DFT results

According to r2SCAN+rVV10, ordered In₀.₂Al₀.₈P₀.₆As₀.₄(112̄0) surface (space group R3m) (4.0 Å film) has a theoretical E_gap of 2.36 eV.
According to PBE+D3(BJ), phenacite-type Ge₃N₄ has a theoretical E_gap of 1.95 eV.
According to PBE, LaNaO₂(112̄0) surface (space group R3̄m) (5.4 Å film) has a theoretical E_gap of 1.76 eV.
At the LDA level, GeCSi4 (space group C2221) shows a theoretical E_gap of 0.18 eV.
According to MS2, gamma-TeO₂(010) surface (10.2 Å film) has a theoretical E_gap of 3.03 eV. Experimentally, bulk TeO2 (P41212) has an optical gap of 3.5 eV.
At the r2SCAN level, InZnScO₄(112̄0) surface (space group R3m) (6.8 Å film) shows a theoretical E_gap of 2.35 eV.
According to PBE, L10 AuAg(110) surface (10.3 Å film) has a theoretical E_gap of 0.00 eV.
According to r2SCAN, Zn6S2Se3Te (space group Pm) has a theoretical E_gap of 1.33 eV.
At the PBE+D3(BJ) level, a sheet of GaTeCl (space group Pnnm) (3 layers) shows a theoretical E_gap of 2.18 eV.
At the PBEsol level, ZrBaS₃(112̄0) surface (space group P3m1) (6.7 Å film) shows a theoretical E_gap of 1.83 eV. When bulk ZrBaS3 (distorted perovskite, Pnma) is measured, the band gap is 1.7 eV (powder, photoluminescence and diffuse reflectance).
According to LDA, As₂SSeBrCl (space group Pm) has a theoretical E_gap of 1.10 eV.
According to PBEsol, Cs₂S₃(100) surface (space group Cmc2₁) (15.1 Å film) has a theoretical E_gap of 1.41 eV.